Calculated properties

Task: estimate the r2SCAN meta-GGA result for Na2HgSe2 in I4/mmm (+0.8% biaxial strain in the (001) plane).
Answer: ε$_∞$ (isotropic average) 4.102 and long-wavelength index of refraction (isotropic average) 2.025

Task: estimate the DFT (PBEsol) result for SrCa3Sb8 in Cm.
Answer: density 5.833 g/cm^3, mean distance to the closest neighbouring atom 3.056 Å, unit-cell edge length a 9.311 Å, unit-cell edge length b 8.563 Å, c 8.805 Å and angle between the a and c axes of the conventional cell 106.5 °

Q: What does r2SCAN+SOC give for La2Y3LiS8 in P1?
A: The hole effective mass (harmonic mean over directions) is 0.658 m0.

Q: What does DFT (PBEsol) give for FeInRh$_2$ in No. 123 (-3% [100] uniaxial strain)?
A: The V/N is 14.6 Å³ per atom.

Q: What does MS0 give for Ca$_6$S$_3$SeTe$_2$ in No. 5?
A: The theoretical smallest valence-to-conduction band gap at the same k-point is 2.892 eV.

Task: estimate the r2SCAN meta-GGA result for ordered ZnS$_{0.75}$Se$_{0.25}$ in No. 139.
Answer: V/N 16.9 Å³ per atom

Task: estimate the r2SCAN+D4 result for BiO$_4$P in No. 63 (remark: without LO-TO splitting).
Answer: highest-frequency Γ mode without LO–TO splitting 1059 1/cm
Experiment gives BiO4P (P21/c) a highest zone-centre phonon of 1076 cm⁻¹ (FTIR of powder).

Task: estimate the SevenNet-l3i5 (machine-learned potential) result for Co$_3$Mo$_4$RuW$_2$ in No. 38.
Answer: formation enthalpy 0.04 eV/atom

Q: What does MACE-MPA-0 (machine-learned potential) give for Mg2ScPd2 in C2/m?
A: The formation enthalpy is -0.64 eV/atom.

Task: estimate the DFT (PBEsol) result for HfNiPt$_2$ in No. 123.
Answer: formation enthalpy -0.94 eV/atom

Task: estimate the HSE06 hybrid DFT result for Al$_2$GaNP$_2$ in No. 156 (biaxial ε$_∥$ = -0.5%, (0001) plane).
Answer: V/N 16.7 Å³ per atom

Task: estimate the HSE06 hybrid DFT result for AlCu$_2$Ta in No. 123.
Answer: V/N 14.3 Å³ per atom

Task: estimate the PET-OMAD-S (machine-learned potential) result for AlGeMo$_6$ in No. 200.
Answer: bulk modulus 231 GPa

Task: estimate the RPA@r2SCAN result for ordered Hf$_{0.5}$Zr$_{0.5}$B$_2$ in No. 191.
Answer: formation enthalpy -1.05 eV/atom

Q: What does r2SCAN meta-GGA give for Ag$_3$NbTa in No. 63?
A: The V/N is 17.3 Å³ per atom.

Task: estimate the HSE06 hybrid DFT result for F$_6$GeLiTl in No. 149.
Answer: theoretical smallest valence-to-conduction band gap at the same k-point 6.578 eV

Task: estimate the BEEF-vdW result for Au$_2$CdNb in No. 123.
Answer: V/N 19.0 Å³ per atom

Task: estimate the SevenNet-l3i5 (machine-learned potential) result for GeNiPd in No. 129.
Answer: lowest ω$_{opt}$(Γ) (< 0 if imaginary) 80.22 1/cm

Q: What does DFT (PBEsol) give for LaGaSi in C2/m?
A: The V/N is 21.4 Å³ per atom.

Task: estimate the EAM (force field) result for PtTa$_2$Ti$_3$ in No. 166.
Answer: Hill shear modulus 46.15 GPa, E$_{VRH}$ 125.7 GPa, elastic tensor component C$_{11}$ 228.5 GPa, elastic tensor component C$_{12}$ 121.7 GPa, elastic tensor component C$_{13}$ 115.3 GPa and elastic tensor component C$_{33}$ 208.8 GPa

Q: What does r2SCAN meta-GGA give for Se$_2$TlY in No. 194 (biaxial ε$_∥$ = -1%, (0001) plane)?
A: The static dielectric constant ε$_0$ is 21.4.

Task: estimate the r2SCAN meta-GGA result for Ba$_2$CoI$_6$ in No. 12 (remark: doubtful).
Answer: effective mass of electrons 5.03 m0

Task: estimate the DFT (PBEsol) result for HfMnPdTi in No. 99 (remark: without LO-TO splitting).
Answer: highest-frequency Γ mode without LO–TO splitting 301 1/cm

Q: What does HSE06 hybrid DFT give for Ba$_2$BiO$_6$Sb in No. 148 (+2% biaxial strain parallel to (0001), zero out-of-plane strain)?
A: The theoretical bandgap is 2.78 eV.

Task: estimate the rMS-RPBEl result for HfMoNb$_2$ in No. 123 ([001]–[100] shear strain: +3%).
Answer: D(E) averaged from about 0.2 eV below to about 0.2 eV above E$_F$ 1.197 states/eV per atom, average v$_F$ 4.250 10⁵ m/s, strain energy per atom 1.873 meV per atom and shear stress σ$_s$ 1.171 GPa

Task: estimate the PET-OMat-S (machine-learned potential) result for HfRh$_6$Ta in No. 123 (remark: without LO-TO splitting).
Answer: highest-frequency Γ mode without LO–TO splitting 221 1/cm

Q: What does DFT (PBEsol) give for AcSBr in P4/nmm (+1.2% uniaxial strain along [001]) (remark: without LO-TO splitting)?
A: The highest-frequency Γ mode without LO–TO splitting is 253 1/cm.

Q: What does optB88-vdW give for N$_2$TaY in No. 166?
A: The V/N is 12.3 Å³ per atom.

Task: estimate the vdW-DF-cx result for MoV$_3$W in No. 63.
Answer: D(E) averaged from about 0.4 eV below to about 0.4 eV above E$_F$ 1.062 states/eV per atom

Q: What does TASK give for BaTe in Pm-3m (-1.5% biaxial strain in the (001) plane)?
A: The theoretical bandgap is 1.84 eV.

Q: What does PET-OMAD-S (machine-learned potential) give for InPSSe$_3$ in No. 1?
A: The Hill shear modulus is 9.81 GPa, the E$_{VRH}$ is 25.05 GPa, the isotropic Poisson ratio (VRH) is 0.278, the isotropic aggregate V$_P$ is 2.701 km/s, the v$_t$ (polycrystal) is 1.499 km/s and the Debye temperature from elastic wave velocities is 167.2 K.

Task: estimate the DFT (PBEsol) result for CuS$_8$Sc$_5$ in No. 216.
Answer: formation enthalpy -1.76 eV/atom